Task: estimate the r²SCAN+U result for Cr1 O6 Sc3 [R-3].
Answer: V/N 11.4 Å³/atom

Q: What does r²SCAN give for Cu1 In1 S5 Zn3 [P1]?
A: The V/N is 20.2 Å³/atom.

Q: What does HSE06 give for Ca6 O8 Si1 [Fm-3m]?
A: The V/N is 13.5 Å³/atom.

Task: estimate the r²SCAN result for Cd1 In4 P4 S1 [R3m].
Answer: V/N 25.7 Å³/atom

Q: What does r²SCAN+rVV10 give for Al1 Ga10 Hf3 Zn2 [C2] (nonmagnetic calculation)?
A: The V/N is 16.6 Å³/atom.

Q: What does r²SCAN give for As1 O5 P1 [P212121]?
A: The V/N is 11.3 Å³/atom.
When As1 O5 P1 (P212121) is measured, the volume is 11.14 Å³/atom (diffraction).

Q: What does r²SCAN give for Cd1 In1 Li1 Pd1 [F-43m]?
A: The V/N is 17.2 Å³/atom.

Task: estimate the r²SCAN result for skutterudite CoAs3 [Im-3].
Answer: V/N 17.2 Å³/atom
As measured, it has a volume of 17.26 Å³/atom (diffraction).